Simulation summary

AlZn2AgSe4 (No. 121) | r2SCAN+rVV10 | enthalpy of formation -0.76 eV per atom
magnesium dititanate (MgTi2O5) (No. 15) | r2SCAN+U | enthalpy of formation -3.25 eV per atom; vs experiment: MgTi2O5 (Cmcm): formation enthalpy -2509 kJ/mol, or -3.251 eV/atom (298 K, NIST-JANAF thermochemical tables)
PbLi3 (No. 225) | r2SCAN+rVV10 | enthalpy of formation -0.38 eV per atom
MgAg2GeTe4 (No. 121) | r2SCAN+rVV10 | enthalpy of formation -0.28 eV per atom
wurtzite-stannite copper zinc germanium sulfide (No. 31) | r2SCAN | enthalpy of formation -0.56 eV per atom
TlSe-type In0.5Ga0.5Te | r2SCAN | enthalpy of formation -0.36 eV per atom
CuHg2AlS4 (I-42m) | r2SCAN | enthalpy of formation -0.57 eV per atom
Sc5Te4 (No. 87) | r2SCAN+rVV10 | enthalpy of formation -1.16 eV per atom
Cs3Te2S (No. 157) | r2SCAN+rVV10 | enthalpy of formation -1.07 eV per atom
Al3Ru4Mo (No. 139) | r2SCAN | enthalpy of formation -0.63 eV per atom
Pt3Y4Si (No. 6) | r2SCAN | enthalpy of formation -1.21 eV per atom
InGeTe3 (No. 162) | rev-vdW-DF2 | enthalpy of formation -0.16 eV per atom
PdB26N27 (No. 1) | r2SCAN+rVV10 | enthalpy of formation -1.26 eV per atom
ZnCdCu4Pb2S8 (No. 111) | r2SCAN | enthalpy of formation -0.45 eV per atom
KGe26Te27 (No. 225), spin-unpolarized | HSEsol | enthalpy of formation -0.07 eV per atom
Au2(SeO3)2(SeO4) (Cmc21) | r2SCAN+rVV10 | enthalpy of formation -0.53 eV per atom
Sr3Te2O9 (No. 194) | r2SCAN | enthalpy of formation -2.14 eV per atom
Cu3Pt (No. 221) | r2SCAN | enthalpy of formation -0.16 eV per atom; vs experiment: formation enthalpy -43.19 kJ/mol (powder, direct synthesis calorimetry)
alpha-LiAlO2 (R-3m) | r2SCAN | enthalpy of formation -2.97 eV per atom; vs experiment: LiAlO2 (γ, P41212): formation enthalpy -1188.7 kJ/mol (298.15 K, solution calorimetry)
chalcopyrite magnesium germanium arsenide | PBEsol | enthalpy of formation -0.23 eV per atom
Pt2Te (Pnma) | r2SCAN | enthalpy of formation -0.09 eV per atom
Nd3SbSe2 (Immm) | r2SCAN | enthalpy of formation -1.89 eV per atom
SnTa4 (No. 12) | r2SCAN | enthalpy of formation 0.04 eV per atom
Al4PdRu3 (No. 47) | r2SCAN | enthalpy of formation -0.83 eV per atom